Simulation summary

In₂Al₃N₅ (R3m), (0001) biaxial strain, ε∥ = +2%, ε⊥ = 0 | vdW-DF-cx | calculated smallest direct gap: 0.942 eV
B₅N₃PAs (Imm2), sheared by +2.25% between the [001] and [100] axes | r2SCAN0 | calculated smallest direct gap: 2.120 eV | energy relative to the unstrained cell: 3.472 meV/atom | shear stress: 6.037 GPa
NaLaOsH₆ (F-43m) | DD-RSH-CAM | calculated smallest direct gap: 4.829 eV
Y₂S₂Se (Immm), sheared by +4.5% between the [010] and [100] axes | LDA | calculated smallest direct gap: 1.988 eV
HfTi₃Si₂C₆ (P3m1), +0.75% isotropic strain within the (0001) plane | PBEsol | calculated smallest direct gap: 0.877 eV
AlBAs2 (R3m) | HSE06 | calculated smallest direct gap: 1.371 eV
Sc₃In₃Al₂N₈ (P2/m), under uniaxial strain of -2% in the [010] direction | r2SCAN | calculated smallest direct gap: 2.710 eV
Ga₅P₄As (Imm2) | rMGGAC | calculated smallest direct gap: 2.261 eV [experimental value: GaP0.8As0.2 (alloy, F-43m): smallest direct gap 2.44 eV (polycrystal, 1e+17 carriers per cm³, 300 K, electroreflectance)]
Zn₄SSe₃ (I-42m), under uniaxial strain of +2% in the [001] direction | MGGAC | calculated smallest direct gap: 2.756 eV
ZrTi₂Ni₃Si₃ (P3m1) | r2SCAN | calculated smallest direct gap: 1.171 eV
K2HfTeO6 (Fm-3m) | B3PW91 | calculated smallest direct gap: 4.543 eV
CO₂ (P4₃2₁2) | GLLB-SC | calculated smallest direct gap: 10.61 eV
MgAsSe₂Br (C2/m) | HSE06 | calculated smallest direct gap: 1.917 eV
PbO₂ (I4₁/amd), -3% isotropic strain within the (100) plane | HSE06 | calculated smallest direct gap: 1.755 eV
Cd5SSe4 (R3m) | optB88-vdW | calculated smallest direct gap: 0.391 eV
ZnIn₂Cl₄ (C2/m) | HSE06 | calculated smallest direct gap: 3.164 eV | hole mass (harmonic mean over directions): 1.018 m_e
Zn2SnS4 (I-4) | WC | calculated smallest direct gap: 1.388 eV
Ba2Mg2O2SeTe (P3m1) | HISS | calculated smallest direct gap: 3.364 eV
BaS₂ (I4/mcm) | AK13 | calculated smallest direct gap: 3.016 eV
MgZnO₂ (C2/m) | AM05 | calculated smallest direct gap: 2.352 eV [experimental value: MgZnO2 (alloy, P63mc): band gap 4.5 eV (film)]
SrBaSSe (R3m) | revM11 | calculated smallest direct gap: 8.181 eV
AlB₄P₃As₂ (R3m) | revTPSS | calculated smallest direct gap: 1.658 eV
ZrS₃ (P2₁/m), under uniaxial strain of -2% in the [100] direction | TASK | calculated smallest direct gap: 1.984 eV [experimental value: unstrained ZrS3 (ZrSe3 type, P21/m): smallest direct gap 2.57 eV (single crystal, E perpendicular to b, optical absorption)]
Cs₂KInBr₄ (P2/m), at 3 GPa | r2SCAN | calculated smallest direct gap: 3.226 eV